We ran r²SCAN on WMo₃S₃Se₅ (space group P3m1) (strained +4.5% in shear between [0001] and [1-100]) and found that its effective mass of electrons is 0.60 m_e.
When full-Heusler Co₂FeAl is calculated with WC, the net spin moment is 1.2 μ_B/atom. Experiment gives it a saturation moment per atom of 1.317 μB.